We ran revTPSS on cubic Laves phase LaAl2 in Fd-3m and found that its bulk modulus K is 72 GPa. Experimentally, it has a bulk modulus of 69 GPa.

We ran RPBE on 3R-zirconium(II) chloride (remark: it relaxed far from the starting structure) and found that its a-axis lattice constant is 3.450 Å and its lattice constant c is 24.070 Å. In the lab, ZrCl2 (R3m) shows a = 3.382, c = 19.378 Å (3-layer polytype, single crystal, single-crystal X-ray diffraction).